First-principles data

crystal	space group	case	functional	remark	result	experimental value
Hf2Ti2CN	Cmmm	(010) surface, 11.4 Å film	rev-vdW-DF2	-	workfunction 3.5 eV	-
(11-20) PbSn₂Si surface	R3m, no. 160	t_film = 6.7 Å	PBEsol	-	surface formation energy 0.6 J m-2	-
PdPt3	Pm-3m	-	r2SCAN	-	mean atomic volume 15 Å3/atom	-
(10-10) InSc₂ surface	P6₃/mmc, no. 194	t_film = 8.6 Å	PBEsol	-	surface formation energy 1.4 J m-2	-
Al₂InScS₆	R3, no. 146	mercury replacing aluminum (Hg(Al)) (site 1 of 2), on 1 of 8 sublattice sites	PBEsol	-	total magnetization of the cell 0.986 μB; maximum spin magnetic moment on a single atom 0.090 μB	-
Nb₂SrBaO₆	P4/mmm, no. 123	-	LDA	-	crystal density 6.497 g/cc; average nearest-neighbor distance ⟨dNN⟩ 2.172 Å; length of lattice vector a 5.685 Å; c 4.008 Å; average nearest-neighbor distance around Sr (CN = 12) 2.826 Å; average nearest-neighbor distance around Ba (CN = 12) 2.853 Å	-
WTaN₂	Pmm2, no. 25	bismuth replacing tantalum (Bi(Ta)) (site 2 of 2), on 1 of 6 sublattice sites	SevenNet-l3i5 (machine-learned potential)	-	energy of substitution 6.0 eV	-
(11-20) Zr₂CN surface	R-3m, no. 166	t_film = 9.8 Å	WC	-	workfunction 3.1 eV	-
(010) orthorhombic PbCsBr₃ surface	-	t_film = 9.1 Å	PBE	-	VBM depth below vacuum 6.0 eV	PbCsBr3 (Pnma): ionisation energy 5.91 eV (film, UPS)
(0001) D019 InTi₃ surface	-	t_film = 7.1 Å	PET-OMAD-S (machine-learned potential)	-	surface formation energy 1.8 J m-2	-
Ga2Al2N3P	P3m1	neutral Li interstitial, 32-atom cell	PBE+D4	-	mean density of states in a window of roughly ±0.4 eV centred on EF 0.111 states/eV per atom	-
Li₂Si	R-3m, no. 166	neutral vacant lithium site (Va(Li)) (13-fold site), supercell of 24 atoms, under silicon-rich conditions	r2SCAN	-	E_f 0.9 eV	-
ZnCdSeTe	R3m, no. 160	-	revPBE	-	mean atomic volume 31 Å3/atom	-
TlGeI₃	Cmcm, no. 63	-	HSE06@PBE	-	theoretical widest band gap in the vicinity of the Fermi level 2.381 eV; theoretical energy separation between the highest filled and lowest empty states 2.381 eV	-
Pb4SnSeTe4	Imm2	(100) surface, 9.1 Å film	PBE	-	theoretical band gap Eg 0.7 eV	-
AlInCdO₄	R3m, no. 160	-	SevenNet-0+D3(BJ) (machine-learned potential)	-	lowest zone-centre optic mode frequency (negative when imaginary) 65.00 1/cm	-
(110) B20 NiSi surface	P2₁3, no. 198	t_film = 9.5 Å	PBEsol	-	surface formation energy 1.3 J m-2	-
Zn₃CdPt₃Li	P-4m2, no. 115	neutral vacant zinc site (Va(Zn)) (next to 4 Cd, 4 Pt and 4 Zn), 32-atom simulation cell	PBEsol	-	average outward displacement of the defect's nearest neighbors -0.055 Å; largest host-atom relaxation distance 0.267 Å	-
TiZrSi₄	F222, no. 22	-	LDA	-	mean density of states in a window of roughly ±0.4 eV centred on EF 0.346 states/eV per atom	-
epsilon-Ti2N	P42/mnm	(100) surface, 5.0 Å film	PBE	-	average nearest-neighbor distance ⟨dNN⟩ 2.020 Å; extent of the slab's atomic coordinates along the surface normal 3.742 Å; smallest interatomic separation 1.976 Å	-
(110) TiN surface	-	t_film = 6.0 Å	MACE-MPA-0 (machine-learned potential)	-	surface formation energy 2.6 J m-2	-
K2Ga3	I4/mmm	-	revPBE+D3(BJ)	-	theoretical widest band gap in the vicinity of the Fermi level 0.323 eV; theoretical energy separation between the highest filled and lowest empty states 0.323 eV	-
(11-20) InGaO₃ surface	R3c, no. 161	t_film = 10.5 Å	r2SCAN	-	theoretical band gap Eg 1.9 eV	bulk InGaO3 (β-Ga2O3 type, C2/m): band gap 3.3 eV (approximate)
NiPdSi₂	Pmc2₁, no. 26	-	PBE	-	mean atomic volume 14 Å3/atom	-
(11-20) MoN surface	P6₃/mmc, no. 194	t_film = 7.0 Å	PBE	-	theoretical band gap Eg 0.0 eV	bulk MoN (hexagonal, ordered, P63mc): band gap 0 eV (a metal, no gap)
GeCSi₄	P-1, no. 2	-	PBE	-	mean atomic volume 17 Å3/atom	-
(0001) hcp Pb surface	-	t_film = 11.7 Å	PBE	doubtful: it includes the strain energy of another functional's geometry	surface formation energy 0.3 J m-2	Pb (Fm-3m): mean surface energy 0.56 J/m² (generally measured just below melting point)
GeS	R3m	neutral Ge-on-S antisite, 32-atom cell, Ge-rich	PBEsol	-	E_f 1.1 eV	-
SnTiPb₂O₆	Amm2, no. 38	neutral vacant oxygen site (Va(O)) (site 2 of 5), relative to the pure elements, supercell of 30 atoms	WC	doubtful: it includes the strain energy of another functional's geometry	E_f 2.9 eV	-
Hg₂STe	P-4m2, no. 115	neutral vacant mercury site (Va(Hg)), biaxially strained by -0.5% in the (001) plane, cell of 32 atoms	PBE	-	average outward displacement of the defect's nearest neighbors -0.194 Å; largest host-atom relaxation distance 0.394 Å	-
Bi2O2Se	I4/mmm	-	MACE-MPA-0 (machine-learned potential)	-	mean atomic volume 19 Å3/atom	volume 18.49 Å³/atom (diffraction)
Ge₄H	-	2D slab, F substituted for the outermost H atoms	PBE	-	average nearest-neighbor distance ⟨dNN⟩ 2.195 Å; vertical distance between the top and bottom atoms 14.16 Å; separation between a replacement atom and the closest atom in the rest of the thin film 1.763 Å	-